revPBE gives CoAgAl (I4mm, tetragonal) a volume per atom of 14 Å3/atom.
PET-OMat-S (machine-learned potential) gives hafnium diselenide (HfSe$_2$) (Fm$\bar{3}$m, cubic) a volume per atom of 24 Å3/atom.
vdW-DF-cx predicts that HgCd$_2$S$_2$Se (P3m1, trigonal) has a volume per atom of 27 Å3/atom.
DFT-r2SCAN predicts that ordered Sn$_{0.75}$Si$_{0.25}$O$_2$ (Immm, orthorhombic) has a volume per atom of 11 Å3/atom.
When RuTi (Pm-3m) is measured, the volume is 14.47 Å³/atom (diffraction). DFT-PBE predicts that B2 RuTi has a volume per atom of 15 Å3/atom.
Stillinger-Weber (force field) gives CdHgSSe (R3m, rhombohedral) (-1.5% isotropic strain within the (0001) plane) a volume per atom of 26 Å3/atom.
PET-OMat-S (machine-learned potential) predicts that PdPt$_3$ (Pm$\bar{3}$m, cubic) has a volume per atom of 15 Å3/atom.
DFT-PBE gives ordered InAs$_{0.25}$P$_{0.75}$ (P$\bar{4}$3m, cubic) a volume per atom of 27 Å3/atom.
PET-OMAD-S+D3(BJ) (machine-learned potential) gives ordered AlAs$_{0.5}$Sb$_{0.5}$ (P$\bar{4}$m2, tetragonal) a volume per atom of 25 Å3/atom.
DFT-PBEsol gives MnCoPt4Al2 (R-3m) a volume per atom of 14 Å3/atom.
PET-MAD-S 1.6 (machine-learned potential) gives TiMoRu6 (P-6m2) (+1.6% biaxial strain in the (11-20) plane) a volume per atom of 14 Å3/atom.
MACE-MPA-0 (machine-learned potential) gives FeNiSi$_2$O$_6$ (R$\bar{3}$, rhombohedral) a volume per atom of 11 Å3/atom.
PET-OMAD-S (machine-learned potential) gives ordered Hf$_{0.5}$Ti$_{0.5}$Ge (Pmma, orthorhombic) (+1% isotropic strain within the (001) plane) a volume per atom of 17 Å3/atom.
In the lab, SnO2 (P42/mnm) shows a volume of 11.91 Å³/atom (diffraction). PET-OMat-S+D3(BJ) (machine-learned potential) gives stannic oxide (SnO$_2$) (P3$_2$21, trigonal) a volume per atom of 16 Å3/atom.
When Cd (P63/mmc) is measured, the volume is 21.59 Å³/atom (diffraction). WC gives cadmium metal (Cd) (Fm$\bar{3}$m, cubic) a volume per atom of 21 Å3/atom.
DFT (LDA) predicts that InGa$_2$Sb$_3$ (I$\bar{4}$m2, tetragonal) has a volume per atom of 30 Å3/atom.
PET-OMat-S (machine-learned potential) predicts that TaMnNiAl (F-43m) has a volume per atom of 13 Å3/atom.
rSCAN predicts that Hf$_2$CN (R$\bar{3}$m, rhombohedral) has a volume per atom of 12 Å3/atom.
DFT (LDA) gives ordered GeS$_{0.5}$Se$_{0.5}$ (Pmn2$_1$, orthorhombic) a volume per atom of 20 Å3/atom.
DFT-PBEsol predicts that L12 Fe$_3$Ni (Pm$\bar{3}$m, cubic) has a volume per atom of 11 Å3/atom.
Experimentally, WIr (Pmma) has a volume of 14.78 Å³/atom (diffraction). DFT-PBEsol gives WIr (P4/nmm, tetragonal) a volume per atom of 15 Å3/atom.
SevenNet-0 (machine-learned potential) gives B1 hafnium monocarbide (-1% isotropic strain within the (001) plane) a volume per atom of 12 Å3/atom.
SevenNet-0 (machine-learned potential) gives rhombohedral BiAlO$_3$ (R3c, rhombohedral) a volume per atom of 11 Å3/atom.
DFT (LDA) predicts that Ti$_3$Pt$_2$CuAl$_6$ (Imm2, orthorhombic) has a volume per atom of 15 Å3/atom.